ordered Hf₀.₅Ti₀.₅SiS₄ [I-4m2, #119], -2.25% [100] uniaxial strain
functional: DFT-PBEsol
mean atomic volume: 19 Å³ per atom

NbRuPt₂ [P4/mmm, #123]
functional: HISS+SOC
theoretical bandgap energy: 0.0 eV

ordered Sn₀.₂₅Si₀.₇₅ [P-6m2, #187]
functional: r2SCAN+rVV10
theoretical bandgap energy: 0.0 eV

Rb₃SeO₄H [P-43m, #215]
functional: SG4
bulk modulus: 21 GPa

Mg₂AgGaSe₄ [I-42m, #121]
functional: DFT-PBEsol
elastic constant C13: 45.88 GPa
elastic constant C33: 62.53 GPa
elastic constant C44: 21.83 GPa
Poisson's ratio (Hill): 0.361
longitudinal wave velocity of the polycrystalline aggregate: 4.085 km/s
polycrystalline transverse sound velocity: 1.904 km/s

CaScAu2Ga2 [P-3m1], on the lattice of SrScAu2Ga2
functional: DFT-r2SCAN
lowest q = 0 optical phonon frequency ν_opt (minus sign if imaginary): 58.43 cm-1

Hf₂GaC [R3m, #160]
functional: DFT-HSE06
electronic DOS in a window of about ±0.2 eV centered on the Fermi energy: 0.188 states/eV per atom
mean magnitude of the group velocity on the Fermi surface: 7.599 10⁵ m/s

CSe₂ (carbon diselenide) [Cmce, #64], under an applied pressure of 1.5 GPa
functional: SCAN+rVV10
theoretical minimum direct band gap: 1.876 eV

GaAl₃N₃Sb [Cm, #8]
functional: PET-MAD-S 1.6 (machine-learned potential)
Hill shear modulus: 41.07 GPa
Young's modulus (Voigt–Reuss–Hill average): 107.0 GPa
Poisson's ratio (Hill): 0.303
longitudinal wave velocity of the polycrystalline aggregate: 5.957 km/s
polycrystalline transverse sound velocity: 3.168 km/s
elastic Debye temperature θD: 418.7 K

B2 iron monosilicide, (110)-plane biaxial strain: +1%
functional: DFT-PBEsol
remark: doubtful
mean magnitude of the group velocity on the Fermi surface: 1.627 10⁵ m/s

beta-Si3N4 [P63/m], +1.5% biaxial strain in the (0001) plane
functional: DFT-PBEsol
remark: without LO-TO splitting
maximum zone-center phonon frequency (no LO-TO splitting): 1014 cm-1
lab value: unstrained Si3N4 (P63/m): highest zone-centre phonon 1047 cm⁻¹ (Raman)

BaLa₂ZnTe₅ [I4/mcm, #140]
functional: DFT-PBEsol
Hill shear modulus: 19.26 GPa
Young's modulus (Voigt–Reuss–Hill average): 50.15 GPa
elastic constant C11: 64.20 GPa
elastic constant C12: 30.90 GPa
elastic constant C13: 29.13 GPa
elastic constant C33: 73.61 GPa

Pb2ZnI6 [P-31m]
functional: PET-OMAD-S+D3(BJ) (machine-learned potential)
mean atomic volume: 36 Å³ per atom

FeCo2Zn [Fm-3m]
functional: TM
mean atomic volume: 11 Å³ per atom

La₄N₂Te₃ [C2/c, #15]
functional: DFT-PBEsol
Hill shear modulus: 27.41 GPa
Young's modulus (Voigt–Reuss–Hill average): 70.84 GPa
Poisson's ratio (Hill): 0.292
longitudinal wave velocity of the polycrystalline aggregate: 3.818 km/s
polycrystalline transverse sound velocity: 2.069 km/s

Rb₂P₂SO₅ [Imm2, #44]
functional: DFT-HSE06
theoretical bandgap energy: 5.5 eV